In₄Sb₃Bi (space group P-43m) by BEEF-vdW => mean atomic volume 38 Å3/atom
Li₂MgBr₂Cl₂ (space group Cmmm) by TM => mean atomic volume 21 Å3/atom
KTlSe₂ (space group I4/mcm) by optB88-vdW => mean atomic volume 29 Å3/atom
ordered Ge₀.₅Si₀.₅C (space group P-6m2), at p = 6 GPa by rev-vdW-DF2 => mean atomic volume 13 Å3/atom
BeZnCd₄Te₆ (space group Cm) by r²SCAN => mean atomic volume 32 Å3/atom
Sr2AgAl (space group C2) by MACE-MPA-0 (machine-learned potential) (remark: doubtful: it relaxed to a cell whose proportions differ from the given one's by over 8%) => mean atomic volume 33 Å3/atom
Lu₆WS₁₂ (space group R-3) by PBEsol => mean atomic volume 21 Å3/atom
BaSrPd₂Ga₂Sn₄ (space group Amm2) by r²SCAN => mean atomic volume 25 Å3/atom
full-Heusler MnCo₂Al by PET-OMat-S (machine-learned potential) => mean atomic volume 11 Å3/atom
IrAg7 (space group Fm-3m) by optB86b-vdW => mean atomic volume 17 Å3/atom
MoAu₅ (space group Cmmm) by HSEsol (remark: not the ground state) => mean atomic volume 17 Å3/atom
IrGe₂ (space group Fm-3m) by HISS+SOC => mean atomic volume 17 Å3/atom
C15 LaRh₂ by PBEsol => mean atomic volume 18 Å3/atom [lab value: volume = 18.49 Å³/atom (diffraction)]
SrRuGe3 (space group I4mm) by AM05 => mean atomic volume 20 Å3/atom
In₂GaAsPSb (space group P1) by PBEsol => mean atomic volume 27 Å3/atom
BeCN₂ (space group I-4m2), at p = 10 GPa by PET-OMat-S (machine-learned potential) => mean atomic volume 9 Å3/atom
defect zinc blende Si₃P₄, +1.5% (110) biaxial strain by r²SCAN => mean atomic volume 19 Å3/atom
CaLa₂AlO (space group P4/mmm) by LAK => mean atomic volume 25 Å3/atom
Ca2AgAl7 (space group P4mm) by PBEsol => mean atomic volume 20 Å3/atom
MnGa₄ (space group Im-3m), at p = 2 GPa by rSCAN => mean atomic volume 17 Å3/atom
MgTaZn (space group P4/nmm) by HISS+SOC => mean atomic volume 18 Å3/atom
BaMg2Cu2 (space group I4/mmm) by r2SCAN+SOC => mean atomic volume 24 Å3/atom
ordered Hg₀.₇₅Zn₀.₂₅S (space group R3m) by HSE06 => mean atomic volume 24 Å3/atom
Ti₂V₃Fe (space group R-3m) by HSE12 => mean atomic volume 14 Å3/atom
CoMo₃ (space group Immm) by r2SCAN+rVV10 => mean atomic volume 15 Å3/atom
Sr₄SbTe₂Cl (space group I4/mmm), -2.4% (100) biaxial strain by PBEsol => mean atomic volume 33 Å3/atom
MgYIr₂Ga₂ (space group P-3m1) by r2SCAN+rVV10 => mean atomic volume 17 Å3/atom
ZrNi₂Si₂ (space group I4/mmm), uniaxial strain ε = +1.5% along [001] by r2SCAN+rVV10 => mean atomic volume 14 Å3/atom [lab value: unstrained ZrNi2Si2 (I4/mmm): volume = 13.61 Å³/atom (diffraction)]
Rb₂NaAgTiSe₄ (space group C222), at p = 4 GPa by r²SCAN => mean atomic volume 27 Å3/atom
Mg2Si2PSbAs2 (space group C2) by OFR2 => mean atomic volume 24 Å3/atom
Ga₂Al₃N₃P₂ (space group R3m) by r2SCAN+SOC => mean atomic volume 14 Å3/atom
CuAgMnSiTe₄ (space group I-4) by HSE06 => mean atomic volume 29 Å3/atom